Simulation summary

r2SCAN meta-GGA predicts that Ba2PbSbO6 (R-3) has a mean atomic volume of 15.5 Å³/atom.

r2SCAN+rVV10 gives Be2C (Fm-3m) a mean atomic volume of 6.7 Å³/atom. In the lab, it shows a volume of 6.77 Å³/atom (diffraction).

r2SCAN+rVV10 predicts that AlBPN (R3m) has a mean atomic volume of 11.4 Å³/atom.

r2SCAN+rVV10 predicts that Bi2O2(TeO3) (C2) has a mean atomic volume of 16.1 Å³/atom. In experiments on Bi2O2(TeO3) (Aem2), the volume is 16.48 Å³/atom (diffraction).

r2SCAN+rVV10 predicts that SrLi2SiTe4 (I-42m, tetragonal) has a mean atomic volume of 29.6 Å³/atom.

r2SCAN+rVV10 predicts that NF3 (P213, cubic) has a mean atomic volume of 13.6 Å³/atom.

r2SCAN meta-GGA predicts that Zr7GaN8 (Fm-3m, cubic) has a mean atomic volume of 11.8 Å³/atom.

r2SCAN meta-GGA gives Mg3Sb (Pm-3m, cubic) (spin polarisation off) a mean atomic volume of 22.4 Å³/atom.

r2SCAN meta-GGA predicts that SnCsON (Pbca, orthorhombic) has a mean atomic volume of 21.1 Å³/atom.

r2SCAN meta-GGA predicts that Na2Ba2O (P63/mmc) has a mean atomic volume of 41.6 Å³/atom.

HSE06 hybrid DFT gives Th3PoO8 (Pm-3m) a mean atomic volume of 14.2 Å³/atom.

r2SCAN+rVV10 gives AuBiTe (C2/c, monoclinic) a mean atomic volume of 28.4 Å³/atom.